Benchmark for Pr4O4(PO4)Cl (Pmn21)

### Volume
| source | value | notes |
|---|---|---|
| DFT-r2SCAN | 16.11 Å³/atom | calculated |
| r2SCAN+rVV10 | 15.86 Å³/atom | calculated |
| measured | 15.92 Å³/atom | 293 K, diffraction |